crystal, space group, case, method, result, measured
Mn5SiC, No. 63, -, r2SCAN, largest local moment 3.68 μ_B; saturation magnetization 0.80 T; magnitude of the spin polarisation P at the Fermi energy 24 %; ferromagnetic stabilization energy relative to the lowest competing magnetic order -121 meV per magnetic atom, "Mn5SiC (Cmc21): ordered moment = 2.42 μB (for Mn, the largest of six sites, at 4 K, by neutron diffraction, on a powder), net moment = 0.3 μB/atom (at 3 K, by magnetisation measurements, on a powder)"
Cu9(PO4)8, No. 2, -, r2SCAN+U, calculated E_gap 0.2 eV, -
Ti3Mo3B4, Amm2, (010) surface, r2SCAN, workfunction 3.8 eV, -
Ba2HgS3, No. 62, (0 0 1) surface, r2SCAN, γ_surf 0.4 J m-2, -
As2S5, No. 43, -, "diffusion Monte Carlo on cohesion (with LDA's fixed nodes, against r2SCAN)", diffusion Monte Carlo correction to the cohesive energy -0.06 eV per atom, -
maldonite (Au2Bi), -, -, r2SCAN+D4, compression modulus 116 GPa, -
Th2Al2C3, No. 58, (2 1 0) surface, r2SCAN, γ_surf 1.5 J m-2, -
CaHfGeO5, No. 15, -, derived from the RPA on formation and cohesion (on r2SCAN's orbitals), RPA formation energy per O atom -4.86 eV, -
CrP4, No. 15, -, r2SCAN, calculated Eg^dir 0.38 eV, -
Ca(SH)2, No. 58, -, r2SCAN, shear modulus of elasticity 10 GPa; modulus of elasticity 27 GPa, -
WAlB, No. 63, -, r2SCAN, crystal density 10.64 g/cc; formation energy with respect to competing phases -20 meV/atom; E_coh 6.24 eV per atom; total density of states (TDOS) at EF 0.19 per eV per atom, -
Ge3Se2S, No. 12, -, r2SCAN+rVV10, E_f -0.2 eV per atom, -